| formula | space group | system | functional | remark | result | expt. |
|---|---|---|---|---|---|---|
| TiPd4Al3 | R-3m, No. 166 | substitutional Sn on the Al site (Sn_Al) (site 1 of 2), 1 in every 12 substituted | r2SCAN meta-GGA | - | lattice constant a 4.382 Å; lattice constant c 21.43 Å; mean distance from the doped site to its 8 nearest neighbours 2.768 Å; change in volume per atom 1.719 % | - |
| Ca2PbI6 | R-3m | - | r²SCAN+D3(BJ) | - | lattice constant a 4.512 Å; lattice constant c 63.46 Å | - |
| Ti6Rh7Al16 | Fm-3m, No. 225 | substitutional Zr on the Ti site (Zr_Ti), 1 in every 6 substituted | r2SCAN meta-GGA | - | lattice constant a 12.08 Å; mean distance from the doped site to its 16 nearest neighbours 3.069 Å; change in volume per atom 0.932 % | - |
| cubic palladium diselenide | - | - | r2SCAN meta-GGA | - | lattice constant a 6.237 Å; density 7.236 g/cm³; mean distance to the nearest neighbour 2.468 Å; mean distance from Se to its 4 nearest neighbours 2.561 Å | PdSe2 (distorted pyrite-type orthorhombic, Pbca): density = 6.77 g/cm³ |
| stibioclaudetite (SbAsO3) | P21/c | - | r²SCAN+D3(BJ) | - | lattice constant a 4.569 Å; lattice constant b 13.04 Å; lattice constant c 6.752 Å | a = 4.58, b = 13.16 Å (X-ray diffraction, on the paper's own axes) |
| CuFe2S3 | Pnma | P substituting for S (next to 2 Cu and 2 Fe), 1 in 12 | GGA-PBEsol | doubtful: the run may have ended in a false, metastable or unconverged electronic or spin state | lattice constant a 5.856 Å; lattice constant b 9.665 Å; lattice constant c 6.191 Å; mean distance from the doped site to its 4 nearest neighbours 2.218 Å; change in volume per atom -0.224 % | - |
| CaYB2O6 | R-3, No. 148 | substitutional Al on the B site (Al_B), 1 in every 8 substituted | r2SCAN meta-GGA | - | lattice constant a 4.959 Å; lattice constant c 16.68 Å; mean distance from the doped site to its 3 nearest neighbours 1.841 Å; change in volume per atom -3.929 % | - |
| NbB3 | C2/c, No. 15 | substitutional W on the Nb site (W_Nb), 8.33% W doping | r2SCAN meta-GGA | - | lattice constant a 5.343 Å; lattice constant b 3.073 Å; lattice constant c 16.80 Å; mean distance from the doped site to its 12 nearest neighbours 2.426 Å; change in volume per atom -0.481 % | - |
| tantalum arsenide | I4_1md, No. 109 | - | r2SCAN meta-GGA | - | lattice constant a 3.437 Å; lattice constant c 11.76 Å | a = 3.435, c = 11.641 Å (body-centred tetragonal NbAs type, literature crystal structure determination) |
| Sr2N2I | C2/c, No. 15 | - | r2SCAN meta-GGA | - | lattice constant a 15.82 Å; lattice constant b 4.270 Å; lattice constant c 7.005 Å | - |
| Tl5Br4I | C2/m, No. 12 | - | HSE06 hybrid DFT | - | lattice constant a 16.00 Å; lattice constant b 4.826 Å; lattice constant c 11.83 Å; density 6.134 g/cm³; mean distance to the nearest neighbour 3.381 Å; β of the conventional cell 119.5 ° | - |
| In5Ga2P7 | R3m, No. 160 | substitutional Al on the Ga site (Al_Ga) (site 2 of 2), 1 in every 6 substituted | r2SCAN meta-GGA | - | lattice constant a 4.085 Å; lattice constant c 70.28 Å; mean distance from the doped site to its 4 nearest neighbours 2.436 Å; change in volume per atom 0.009 % | - |